Simulation summary

Calculations on a (110)-oriented surface of InIr₄Y₅ [P4/mmm] (9.4 Å thin film) with rev-vdW-DF2 yield a theoretical E_gap of 0.00 eV.
With r2SCAN+SOC, we obtain for a (0001)-oriented surface of In₂Se [P6₃/mmc] (22.5 Å thin film) a theoretical E_gap of 0.00 eV.
With r2SCAN, we obtain for TaTl₂SBr₅ [I4mm] a theoretical E_gap of 1.90 eV.
Calculations on a (100)-oriented surface of ZnCu₂Sr₂O₂S₂ [I4/mmm] (7.9 Å thin film) with PBEsol yield a theoretical E_gap of 0.82 eV. In the lab, bulk ZnCu2Sr2O2S2 (I4/mmm) shows a band gap of 2.7 eV.
Calculations on a (112̄0)-oriented surface of MoVTaC₂ [R3m] (7.6 Å thin film) with HSE06 yield a theoretical E_gap of 0.00 eV.
Calculations on a sheet of PtSSe [Cm] (2 layers) with r2SCAN yield a theoretical E_gap of 0.96 eV.
Calculations on Ba2IrO3 [Immm] with r2SCAN+D3(BJ) yield a theoretical E_gap of 0.00 eV.
With HSE06, we obtain for CuLi₃Cl₄ [R3m] a theoretical E_gap of 3.66 eV.
Calculations on a (010)-oriented surface of Fe₂Ti₄As₃ [Amm2] (11.1 Å thin film) with r2SCAN (remark: doubtful) yield a theoretical E_gap of 0.00 eV.
Calculations on a (100)-oriented slab of InScSr (roughly 7 angstroms thick, using the ordered phase's crystallographic axes, outermost indium atoms replaced by aluminum) with PBEsol yield a theoretical E_gap of 0.00 eV.
With HSE06, we obtain for a (112̄0)-oriented surface of Pd₅Ir [P6̄m2] (6.8 Å thin film) a theoretical E_gap of 0.00 eV.
Calculations on a (010)-oriented surface of Cu₄NiCo [Cm] (3.7 Å thin film) with r2SCAN yield a theoretical E_gap of 0.00 eV.
With HSE06, we obtain for the (110) surface of Ga2GeS [I-42d] (7.9 Å film) a theoretical E_gap of 1.61 eV.
Calculations on the (100) surface of LuB2C [Pbam] (13.3 Å film) with r2SCAN yield a theoretical E_gap of 0.00 eV.
Calculations on a (010)-oriented surface of Bi₃AsSe₃ [P2₁/m] (10.5 Å thin film) with HSE06 yield a theoretical E_gap of 0.49 eV.
Calculations on a (110)-oriented surface of RhMo₂V₃ [P4/mmm] (6.4 Å thin film) with HSE06 yield a theoretical E_gap of 0.00 eV.
With HSE06, we obtain for Lu₂Na₂SO₃ [C2] (remark: doubtful: the cell's symmetry or starting geometry may have kept it from a lower structure) a theoretical E_gap of 4.67 eV.
With LDA, we obtain for simple hexagonal graphite (C) a theoretical E_gap of 0.00 eV. Experimentally, C (adamantine) has a band gap of 5.6 eV (300 K).
With SCAN+rVV10, we obtain for a (010)-oriented surface of GaInTe₃ [Cc] (12.8 Å thin film) a theoretical E_gap of 1.17 eV.
Calculations on ordered Ba₂CaSn₀.₅Ge₀.₅Te₄ [C2/m] with PBE0-1/3 yield a theoretical E_gap of 3.07 eV.
Calculations on a (110)-oriented surface of Zn₂AgSc [F4̄3m] (9.0 Å thin film) with HSE06 yield a theoretical E_gap of 0.00 eV.
Calculations on Pb₂O₃ [P2₁/c] with HISS yield a theoretical E_gap of 2.39 eV.
Calculations on Ta8Rh [I4/mmm] with HSE12s yield a theoretical E_gap of 0.00 eV.
With PBEsol, we obtain for ordered Cd₀.₅Hg₀.₅S₀.₅Se₀.₅ [Pmn2₁] a theoretical E_gap of 0.00 eV.
Calculations on a (100) film of Ca3Mg2Zn2 (about 11 Å thick (on the ordered crystal's own axes), with Al for the outermost Mg) with HSE06 yield a theoretical E_gap of 0.00 eV.
With HISS, we obtain for Ru₁₂W [Im3̄] a theoretical E_gap of 0.00 eV.
With r2SCAN, we obtain for a (101)-oriented slab of Cu₅AgPt₄ (approximately 8 Å in thickness, {501}-oriented in the parent tetragonal frame, nickel in place of the outermost copper) a theoretical E_gap of 0.00 eV.
With vdW-DF2, we obtain for a (101̄0)-oriented surface of AlCu₃La₂ [P6₃/mmc] (9.6 Å thin film) a theoretical E_gap of 0.00 eV.
Calculations on a (112̄0)-oriented surface of WC-type HfS [P6̄m2] (6.7 Å thin film) with HSE06 yield a theoretical E_gap of 0.00 eV.
Calculations on a (001)-oriented surface of VTaSi [Pnma] (11.8 Å thin film) with HSE06 yield a theoretical E_gap of 0.00 eV.
With r2SCAN+rVV10, we obtain for a (110)-oriented surface of NiY₂N₂ [I4/mmm] (9.7 Å thin film) a theoretical E_gap of 0.00 eV.
Calculations on CdAg₂SiSSe₃ [Cm] with LDA yield a theoretical E_gap of 0.18 eV.